Calculated properties

Crystal  Space group  Case  Theory  Remark  Result  experiment
Cu2InAlO4  C2/m  +1% biaxial strain in the (001) plane, other dimensions held  SevenNet-0 (machine-learned potential)  without LO-TO splitting  ω_max(Γ) 650 1/cm  -
AlInN2  P3m1  -  GW (G0W0 from PBEsol)  -  computed Eg (direct) 1.780 eV  Al0.5In0.5N (alloy, wurtzite, P63mc): optical gap = 2.56 eV (film, sputtered on sapphire, degenerate n-type 10^20-10^21 cm-3, Burstein-Moss shifted)
Bi1 Ca2 Nb1 O6  Pmm2, No. 25  -  rVV10  -  average volume per atom 16.8 Å³/atom  -
Al1 As1 Ga4 Sb4  Cm, No. 8  -  PET-MAD-S 1.6 (machine-learned potential)  without LO-TO splitting  ω_max(Γ) 323 1/cm  -
HfTi3C2N2  Pmm2  -  PET-OMAD-S (machine-learned potential)  without LO-TO splitting  ω_max(Γ) 700 1/cm  -
Mg1 O4 Pt1 Ti1  Imma, No. 74  -  MACE-MPA-0 (machine-learned potential)  -  ΔHf -2.09 eV atom⁻¹  -
C5 Si4 Sn1  P3m1, No. 156  +2% uniaxial strain parallel to [1-100]  GFN1-xTB (tight binding)  -  mh* (harmonic average over directions) 1.079 m₀; E(ε) − E(0) 4.932 meV atom⁻¹; uniaxial tensile stress (negative in compression) 6.761 GPa  -
h-BN  P63/mmc  +1.5% biaxial strain in the (0001) plane  GW (G0W0 from PBE)  -  computed Eg (direct) 4.804 eV  BN (hexagonal layered, P63/mmc): smallest direct gap = 6.36 eV (film, 300 K, photocurrent excitation spectroscopy)
B2 AgMg  Pm-3m  -  WC  -  DOS within ~0.2 eV of EF 0.286 states/eV per atom; mean Fermi velocity ⟨vF⟩ 12.88 10⁵ m/s  -
Ge1 Pt4 Si3  Pm, No. 6  -  DFT-LDA  -  average volume per atom 15.1 Å³/atom  -
O8 Sc2 Ta1 V1  I-4, No. 82  biaxial ε∥ = -1.5%, (001) plane  GGA-PBEsol  -  average volume per atom 10.3 Å³/atom  -
Ge1 Si3  C2/m, No. 12  +1.5% uniaxial strain parallel to [100]  MACE-MPA-0 (machine-learned potential)  -  average volume per atom 21.3 Å³/atom  -
C4 Ge3 Si1  P-43m, No. 215  +2% uniaxial strain parallel to [001]  GGA-PBEsol  -  mh* (harmonic average over directions) 0.471 m₀; E(ε) − E(0) 3.920 meV atom⁻¹; uniaxial tensile stress (negative in compression) 5.724 GPa  -
neighborite (NaMgF3)  -  biaxial ε∥ = +2.25%, (001) plane  GGA-PBEsol  -  ε(0) 8.1  -
Ru  -  biaxial ε∥ = +2.25%, (10-10) plane  r2SCAN meta-GGA  -  cell parameter along the c axis 4.359 Å; mass per unit volume 12.01 g/cc; avg. NN distance rNN 2.677 Å; smallest first-neighbour distance of ruthenium 2.677 Å; longest Ru–neighbour distance in the first coordination sphere 2.770 Å; out-of-plane strain normal to (10-10) -1.339 %  unstrained Ru (P63/mmc): a = 2.706, c = 4.28 Å (powder, 293 K, X-ray diffraction); unstrained Ru (hcp, P63/mmc): density = 12.2 g/cm³ (293 K)
gamma-MoC  P-6m2  -  PBE+SOC  -  DOS within ~0.2 eV of EF 0.218 states/eV per atom; mean Fermi velocity ⟨vF⟩ 5.468 10⁵ m/s  -